Calculated properties

Formula, Space group, System, Method, Remark, Result, experimental value
CoPd2AuIn2, P-4m2, -, HSE06, -, volume per atom 17.7 A^3/atom, -
NbTaPdTe6, "Cm, no. 8", -, mBEEF, doubtful: it includes the strain energy of another functional's geometry, heat of formation -0.42 eV/atom, -
K2GeF6, P-3m1, -1.2% biaxial strain in the (0001) plane, MACE-MPA-0 (machine-learned potential), -, energy relative to the unstrained structure 0.843 meV atom⁻¹; avg. in-plane stress (+ = tension) -0.772 GPa, -
Al4Ga2N5As, "Cm, no. 8", -, LDA, -, "near-Fermi-level density of states (DOS, window half-width ≈ 0.4 eV) 0.048 states/eV per atom", -
NiGeS2, "P4/nmm, no. 129", -, r²SCAN+rVV10, -, crystal density 4.348 g/cm^3; average nearest-neighbor distance ⟨d_NN⟩ 2.278 angstrom; cell length a 4.270 angstrom; c lattice constant 8.189 angstrom; ⟨d⟩ from the S site to its 4 NNs 2.354 angstrom, -
Ga3Al3Rh4Ir2, "Pmmm, no. 47", "uniaxially strained by +2.4% along [100], zero transverse strain", HSE12, -, computed band gap E_g 0.00 eV, -
Tl2Ca6O, "Fm-3m, no. 225", -, r²SCAN, -, crystal density 4.520 g/cm^3; average nearest-neighbor distance ⟨d_NN⟩ 2.652 angstrom; cell length a 9.924 angstrom; ⟨d⟩ from the Tl site to its 12 NNs 3.510 angstrom, -
Ir2Si, "Fm-3m, no. 225", -, r²SCAN, -, polycrystalline transverse sound velocity 2.145 km s⁻¹; Debye temperature from elastic constants 293.8 K, -
Sr2ZnPBi, "P21/m, no. 11", -, HISS, doubtful, conduction-band effective mass 0.12 m₀, -
Ca3SiO, "Imma, no. 74", uniaxial [100] strain of +2%, HSEsol, -, computed band gap E_g 0.49 eV, "unstrained Ca3SiO (Imma): band gap 0.87 eV (powder, diffuse reflectance)"
Fe3Co, "R-3m, no. 166", -, LDA, -, computed band gap E_g 0.00 eV, -
Mn3CuAl4, Pmmm, -1.2% biaxial strain in the (001) plane, SevenNet-l3i5 (machine-learned potential), -, volume per atom 12.5 A^3/atom, -
PbSn3, "I-42d, no. 122", -, MACE-MPA-0 (machine-learned potential), -, heat of formation 0.05 eV/atom, -
CrCo5Cu2, I4/mmm, -, MACE-MPA-0 (machine-learned potential), -, elastic tensor component C44 133.2 GPa; Hill-averaged Poisson ratio 0.279, -
PbHg3STe3, R3m, -, PBEsol, -, computed band gap E_g 0.00 eV, -
antifluorite SnK2Cl6, -, "(001) biaxial strain, ε = -2%", r²SCAN, -, energy relative to the unstrained structure 2.291 meV atom⁻¹; avg. in-plane stress (+ = tension) -0.581 GPa, -
PtNiF6, "R-3, no. 148", -, PBEsol, -, magnetization M 0.25 Bohr magnetons per atom, "saturation moment per atom 0.136 μB (LiSbF6 type, 4.2 K, magnetization vs 1/H)"
Ge2H4O2SSe, "Pc, no. 7", external pressure of 1 GPa, GAM, -, conduction-band effective mass 0.69 m₀, -
AuAgSr2O4, "C2/m, no. 12", -, PBEsol, -, bulk modulus B 92 GPa, -
Al3Ga3In2As8, "P3m1, no. 156", "P3m1 site ordering, fraction of unlike pairs = 30%", GFN1-xTB (tight binding), -, total energy minus that of the P3m1 configuration in which 20% of pairs are unlike 17.17 meV atom⁻¹, -
ScRhSn, Pnma, -, PBEsol, -, lowest q = 0 optical phonon frequency ν_opt (minus sign if imaginary) 60.54 cm^-1, -
Mg2SnCdTe4, "I-4, no. 82", -, HSE06, -, computed lowest direct bandgap 2.045 eV; hole effective mass (harmonic mean over directions) 0.546 m₀; median photon energy of the optical transitions 4.371 eV, -
V2C, "P-3m1, no. 164", -, r²SCAN, -, volume per atom 10.8 A^3/atom, V2C (Pbcn): volume 10.99 Å³/atom (diffraction)
Mn8Sn, I4/mmm, -1% uniaxial strain along [001], HSE06, -, volume per atom 11.3 A^3/atom, -
AlBi2RuO6, "R-3, no. 148", -, BEEF-vdW, -, volume per atom 12.1 A^3/atom, -
In5N2Sb3, "Imm2, no. 44", -, PBEsol, -, "near-Fermi-level density of states (DOS, window half-width ≈ 0.2 eV) 0.268 states/eV per atom", -
Ru4Cu3Al3, Cm, -0.8% biaxial strain in the (001) plane, r²SCAN, -, "near-Fermi-level density of states (DOS, window half-width ≈ 0.2 eV) 0.860 states/eV per atom; energy relative to the unstrained structure 1.059 meV atom⁻¹; avg. in-plane stress (+ = tension) -1.569 GPa", -
Cu3Ge, "Pm-3m, no. 221", -, r²SCAN, -, "near-Fermi-level density of states (DOS, window half-width ≈ 0.2 eV) 0.298 states/eV per atom; average v_F 10.32 10⁵ m/s", -
β-NaFeO2-type MgSiN2, -, -, TASK, -, conduction-band effective mass 0.38 m₀, -
InGaS3, Cmc21, -2.4% biaxial strain in the (010) plane, rev-vdW-DF2, -, hole effective mass (harmonic mean over directions) 0.803 m₀; energy relative to the unstrained structure 10.77 meV atom⁻¹; avg. in-plane stress (+ = tension) -3.157 GPa, -
Sc2GeO5, "C2/c, no. 15", uniaxial [010] strain of +1%, rigid-ion Morse (force field), -, volume per atom 12.7 A^3/atom, unstrained Sc2GeO5 (C2/c): volume 12.69 Å³/atom (diffraction)
Mg3Ir4Fe, "P4/mmm, no. 123", -, r²SCAN, -, polycrystalline transverse sound velocity 2.640 km s⁻¹; Debye temperature from elastic constants 360.7 K, -